Simulation summary

Fe2Ni7 (space group P-31m), (0001)-oriented surface, 12.0 Å thick layer; HSE06 hybrid DFT (remark: doubtful: it includes the strain energy of another functional's geometry); surface formation energy 1.60 J/m²
Ir2NiSc3 (space group P-3m1), substitutional Co impurity at the Ir site (Co_Ir) (site 2 of 3), substitution level 1/12; r2SCAN meta-GGA; DOS near E_F (about ±0.4 eV) 0.483 states/eV per atom
B4Y (space group P4/mbm), substitutional Sc impurity at the Y site (Sc_Y), substitution level 1/8; PET-OMAD-S (machine-learned potential); substitutional energy 0.81 eV
BaBiBrCa (space group R-3m); r2SCAN+rVV10; computed energy band gap 2.17 eV
K2NiO2, (110) film, about 11 Å thick; r2SCAN meta-GGA; total magnetic moment per atom 0.40 μ_B/atom
CdNi4Pr (space group F-43m), substitutional In impurity at the Cd site (In_Cd), substitution level 1/4; GGA-PBEsol; DOS near E_F (about ±0.4 eV) 1.748 states/eV per atom; spin polarization near E_F 66.83 %; M_tot per cell 4.707 Bohr magnetons; highest spin magnetic moment among all atomic sites 1.639 Bohr magnetons
Au3CsS2 (space group P-3m1), neutral vacant Cs site (Va_Cs), periodic cell with 36 atoms; r2SCAN meta-GGA; average nearest-neighbor outward relaxation at the defect site 0.025 Å; maximum change in position of a host atom 0.059 Å
AgCl3Co (space group Cmc2_1), freestanding sheet, 2-layer slab; HSE06+D3 (remark: not the ground state); computed energy band gap 3.38 eV
C7Nb2Si3Ti2 (space group Cm), substitutional Ta impurity at the Nb site (Ta_Nb) (site 2 of 2), substitution level 1/6; r2SCAN+SOC; DOS near E_F (about ±0.4 eV) 0.268 states/eV per atom
In5N2P3 (space group Cm), (010)-oriented surface, 3.9 Å thick layer; HSE06 hybrid DFT; IP 5.97 eV
chalcopyrite CdSnP2 (space group I-42d), As substituting for P, 1 in 16; optB86b-vdW; computed widest band gap in the vicinity of the Fermi level 0.259 eV; computed occupied-unoccupied gap 0.259 eV [expt.: undoped CdSnP2 (I-42d): band gap 1.2 eV]
Co6Nb5Ta2 (space group R-3m), (10-11)-oriented surface, 4.2 Å thick layer; r2SCAN meta-GGA; total magnetic moment per atom 0.52 μ_B/atom
BaAu2 (space group I41/amd); r2SCAN meta-GGA; volume per atom 29.1 Å3/atom [expt.: BaAu2 (P6/mmm): volume 27.44 Å³/atom (diffraction)]
FeGaSnZr6 (space group P-6); GGA-PBEsol; computed energy band gap 0.00 eV
AlC2Ta3 (space group P6_3/mmc), substitutional Hf impurity at the Ta site (Hf_Ta) (3-fold site), x_Hf = 16.7%; MS2; DOS near E_F (about ±0.4 eV) 0.290 states/eV per atom
Ir2Rh (space group P-3m1), (10-10)-oriented surface, 9.3 Å thick layer; HSE06 hybrid DFT (remark: doubtful: it includes the strain energy of another functional's geometry); surface formation energy 3.07 J/m²
GaIn3O8Sr2 (space group R-3m); HSE06 hybrid DFT; Voigt–Reuss–Hill shear modulus 35.15 GPa; Hill-averaged Young's modulus 97.00 GPa; mixing energy relative to SrIn2O4 and SrGa2O4 in the Fd-3m structure 8.211 meV/atom; ν_H 0.380; longitudinal wave velocity of the polycrystalline aggregate 5.535 km s⁻¹; shear sound speed (polycrystalline) 2.437 km s⁻¹
Zr3Co2PtAl3 (space group P-62m), Rh substituting for Co, 1 in 6; OFR2; DOS near E_F (about ±0.4 eV) 0.578 states/eV per atom
Y2Cu2GeSn (space group P3m1), neutral Cu vacancy (7-fold site), 24-atom cell; r2SCAN+SOC; DOS near E_F (about ±0.4 eV) 0.233 states/eV per atom
AlGa5N5P (space group P1); r2SCAN meta-GGA; directionally averaged hole effective mass (harmonic mean) 0.565 m_e; median of the energy distribution of optical transitions 7.017 eV; mixing energy relative to Al6N5P and Ga6N5P in the R3 structure 4.114 meV/atom
SrSeO3 (space group P21/m), (100) surface, 16.9 Å film; MACE-MPA-0 (machine-learned potential); surface formation energy 0.62 J/m²
CdMgTe2 (space group P4/mmm); TM; R(589 nm) 36.89 %; optical constant n at 589 nm 4.054; optical extinction coefficient at a wavelength of 589 nm 0.389; optical extinction coefficient at a wavelength of 193 nm 2.435
MgS4SnTl2 (space group I-42m), substitutional Sb impurity at the Sn site (Sb_Sn), substitution level 1/4; DD-PBE0 (remark: doubtful); computed widest band gap in the vicinity of the Fermi level 0.727 eV
Ag2HPS4 (space group P1); r2SCAN meta-GGA; directionally averaged hole effective mass (harmonic mean) 1.259 m_e; Voigt–Reuss–Hill shear modulus 11.12 GPa; Hill-averaged Young's modulus 29.47 GPa; ν_H 0.325; longitudinal wave velocity of the polycrystalline aggregate 3.300 km s⁻¹; shear sound speed (polycrystalline) 1.682 km s⁻¹